Simulation summary

1. Bi$_{5}$Ti$_{3}$Cs (space group P6/mmm): MS2 bulk modulus B 26 GPa
2. CrOCl (space group Pmmn): HSE06+D3 magnetic moment per atom 1.00 μ_B/atom
3. CuBaB$_{2}$O$_{5}$ (space group C2): HSEsol lattice constant a 6.416 Å, unit cell dimension b 9.083 Å, c lattice constant 3.986 Å, interaxial angle β 96.21 deg; vs measured: a = 6.485, b = 9.165, c = 3.971 Å (on the paper's own axes)
4. Li$_{2}$SiO$_{3}$ (space group Cmc2$_{1}$): r²SCAN+D4 lattice constant a 9.319 Å, unit cell dimension b 5.342 Å, c lattice constant 4.650 Å; vs measured: a = 9.394, b = 5.404, c = 4.649 Å (298 K, diffraction, on the paper's own axes)